Formula  Space group  Functional  MLIP-relaxed volume (no DFT relaxation) [Å3/atom]  Formation energy from a machine-learning potential on its own relaxed structure without DFT relaxation [eV/atom]  Energy relative to competing phases from a machine-learning potential, on a geometry optimized with the potential but not with DFT [meV atom⁻¹]  experiment
tetragonal ZrNi2P2  I4/mmm  a learned potential, on a structure that the potential relaxed and DFT didn't  12.82  -0.915  95  -
LiLa3Lu2Si2O12  I41/acd  a learned potential, on a structure that the potential relaxed and DFT didn't  13.39  -3.606  58  -
orthorhombic Ni7Cu6AlGe2  Pmmm  a learned potential, on a structure that the potential relaxed and DFT didn't  11.39  -0.216  34  -
monoclinic lutetium tritelluride (LuTe3)  P21/m  a learned potential, on a structure that the potential relaxed and DFT didn't  32.57  -0.863  126  -
monoclinic CuMoO3  C2/m  a learned potential, on a structure that the potential relaxed and DFT didn't  12.86  -1.504  63  -
orthorhombic Mn4IrB5  Cmcm  a learned potential, on a structure that the potential relaxed and DFT didn't  8.78  -0.312  71  -
triclinic Zr3Nb4C5  P-1  a learned potential, on a structure that the potential relaxed and DFT didn't  13.62  -0.781  43  -
tetragonal ZrGaBi  P4/nmm  a learned potential, on a structure that the potential relaxed and DFT didn't  22.46  -0.348  150  -
YAu3  I4/mmm  a learned potential, on a structure that the potential relaxed and DFT didn't  19.08  -0.658  45  -
BaLaGaTaN3  Cmcm  a learned potential, on a structure that the potential relaxed and DFT didn't  18.35  -1.225  13  -
orthorhombic SrTi2O5  Cmmm  a learned potential, on a structure that the potential relaxed and DFT didn't  11.35  -3.322  72  SrTi2O5 (Cmm2): volume = 24.65 Å³/atom (diffraction)
HfN  P63/mmc  a learned potential, on a structure that the potential relaxed and DFT didn't  11.77  -1.748  158  HfN (B1, Fm-3m): formation enthalpy = -88.2 kcal/mol (298 K); HfN (Fm-3m): volume = 11.53 Å³/atom (diffraction)